DFT results

compound  symmetry  case  method  remark  calculated band gap [eV]  expt.
Nb6CN2  P-3m1, #164  -3% biaxial strain in the (0001) plane, other dimensions held  PBE  -  0.0  -
hexagonal BN  -  -  LAK  -  4.2  band gap 6.4 eV (hexagonal, approximate)
TaW2CN2  Amm2, #38  -  PBEsol  -  0.0  -
ScBi2FeO6  R3, #146  +0.75% uniaxial strain along [0001]  PBEsol  not the ground state  0.9  -
wurtzite AlP  P63mc, #186  at 2 GPa  GW (G0W0@PBE)  -  2.8  AlP (zincblende, F-43m) at ambient pressure: band gap 2.45 eV (298 K, indirect)
ordered W0.5Mo0.5Te2  -  free-standing 2D crystal  r2SCAN  -  1.3  -
B4P2AsSb  Pmm2  -1% uniaxial strain along [001]  PBEsol0  -  2.0  -
WMo3Te8  P-6m2  -3% uniaxial strain along [11-20]  HSE06@PBE  -  1.1  -
Hf5SiN8  R-3m, #166  -  HSE06@PBE  -  2.2  -
ordered Cd0.75Zn0.25Se  Cm, #8  +2% biaxial strain in the (010) plane, other dimensions held  GLLB-SC  -  1.4  -
fluorite-type BaF2  -  -0.8% uniaxial strain along [111]  PBEsol0  -  9.3  unstrained BaF2 (Fm-3m): band gap 10.6 eV
hexagonal La2O3  P-3m1, #164  -3% biaxial strain in the (0001) plane  HSE06@PBE  -  5.6  unstrained La2O3 (P-3m1): band gap 5.5 eV (optical edge)
ordered Si0.5Ge0.5  Pm, #6  -3% uniaxial strain along [001]  WC  doubtful: the gap is so narrow that the bands may be crossed or inverted  0.1  Si0.5Ge0.5 (alloy, amorphous): optical gap 1.45 eV (film, hydrogenated a-Si,Ge:H, about 50 at.% Ge, glow discharge, Tauc plot)
In2GaAlO6  P-6m2, #187  -4.5% biaxial strain in the (0001) plane  HSE06@PBE  -  3.5  -
PdAuAg6  P4/mmm, #123  -2.4% biaxial strain in the (001) plane  vdW-DF-cx  -  0.0  -
LiTlCl3  Fm-3m, #225  -  PBE  -  0.8  -
ordered Ga1.5Al0.5O3  Cm, #8  -  revPBE  -  2.9  Ga1.5Al0.5O3 (alloy, monoclinic beta, C2/m): band gap 5.15 eV (film, XPS energy loss onset)
LiBeAs  P4/nmm  +2.25% biaxial strain in the (110) plane, other dimensions held  PBEsol+D3(BJ)  -  0.9  -
MgHgCl4  P-4m2  -  GW (G0W0@LDA)  -  4.2  -
PtPdS4  -  free-standing 2D crystal, +3% biaxial strain in its plane  PBE0@PBE  -  2.2  -
CaF2  Fm-3m  -  PBE+D3(BJ)  -  7.1  band gap 12.0 eV
AlBNP  P-6m2, #187  -  HSE06  -  0.5  -
CdVO3  Cmcm, #63  started as Cmcm  revTPSS  -  0.7  -
rock-salt LiBr  Fm-3m  -  PBEsol0  -  6.9  band gap 7.6 eV